* SrRhGa in P4/nmm: r2SCAN volume per atom 23.9 Å³/atom
* CaRu2C2 in I4/mmm: PET-OMat-S (machine-learned potential) volume per atom 14.5 Å³/atom
* Ir2Pd2Co3NiSi4 in Fmm2: SevenNet-l3i5 (machine-learned potential) volume per atom 12.6 Å³/atom
* hexagonal LaBr3: PBEsol volume per atom 30.2 Å³/atom [experiment: volume = 30.98 Å³/atom (diffraction)]
* Al4NP2As in Pmm2: PBEsol volume per atom 17.9 Å³/atom
* Cs2Ni3S4 in Fmmm: SevenNet-0+D3(BJ) (machine-learned potential) volume per atom 23.2 Å³/atom
* ilmenite-type ZnGeO3 in R-3: HSE06 volume per atom 9.9 Å³/atom
* TaAu5 in Amm2: EAM (force field) volume per atom 17.5 Å³/atom
* NbV4Ru in Amm2: r2SCAN volume per atom 14.0 Å³/atom
* Mg2Zn4Se4TeS in Cm: MACE-MPA-0 (machine-learned potential) volume per atom 25.2 Å³/atom
* Sr6Se2TeS3 in Cm: HSE06 volume per atom 30.2 Å³/atom
* WCo4Rh4 in Cm: MACE-MPA-0 (machine-learned potential) volume per atom 13.1 Å³/atom
* Fe3Ru5Co2Ni4 in Amm2: PET-OMat-S (machine-learned potential) volume per atom 12.0 Å³/atom
* Cs3K3Te2SSe3 in R3: PBEsol volume per atom 40.3 Å³/atom
* Mg3Y3ZnSi2 in P-62m: r2SCAN volume per atom 21.5 Å³/atom
* MgCdSSe in Pmc21: MACE-MPA-0 (machine-learned potential) volume per atom 26.7 Å³/atom